We ran GGA-PBEsol on Ti3HfO8 (space group Pm) and found that its theoretical smallest direct gap is 3.150 eV.
We ran GGA-PBEsol on InAlN2 (space group Pmn21) ((001)-plane biaxial strain: +3%) and found that its theoretical smallest direct gap is 0.910 eV. In the lab, Al0.5In0.5N (alloy, wurtzite, P63mc) shows an optical gap of 2.56 eV (film, sputtered on sapphire, degenerate n-type 10^20-10^21 cm-3, Burstein-Moss shifted).
When WMoTe4 (space group P-6m2) is calculated with HSEsol, the theoretical smallest direct gap is 1.329 eV.
When a freestanding sheet of BiScTe3 is calculated with HSE03, the theoretical smallest direct gap is 1.736 eV.
We ran r²SCAN on HfSiC2 (space group P63mc) (+1.6% biaxial strain in the (0001) plane, other dimensions held) and found that its theoretical smallest direct gap is 1.524 eV.
We ran r²SCANh on CsCl-type RbBr (space group Pm-3m) (+0.75% uniaxial strain along [110]) and found that its theoretical smallest direct gap is 5.754 eV. In experiments on unstrained RbBr (NaCl structure, Fm-3m), the band gap is 7.2 eV.
We ran GGA-PBE on AgAu3S2 (space group C2/m) and found that its theoretical smallest direct gap is 0.476 eV.
When Si9Ge3N16 (space group P1) ((100) in-plane biaxial strain of -1.5%, no out-of-plane cell relaxation) is calculated with r²SCAN, the theoretical smallest direct gap is 4.966 eV.
We ran PBE0@PBE on Na4ZrCO6 (space group C2) ((010)-plane biaxial strain: -1.5%) and found that its theoretical smallest direct gap is 6.014 eV.
When Ag5Cl3Br2 (space group Immm) is calculated with WC, the theoretical smallest direct gap is 0.709 eV.
We ran GGA-PBE on indium metaphosphate (space group Cc) ((001) in-plane biaxial strain of -1.5%, no out-of-plane cell relaxation) and found that its theoretical smallest direct gap is 4.530 eV.
When wurtzite CdTe (space group P63mc) is calculated with GGA-PBEsol, the theoretical smallest direct gap is 0.677 eV. Experiment gives CdTe (P63mc) a band gap of 1.47 eV (film, UV-Vis absorption).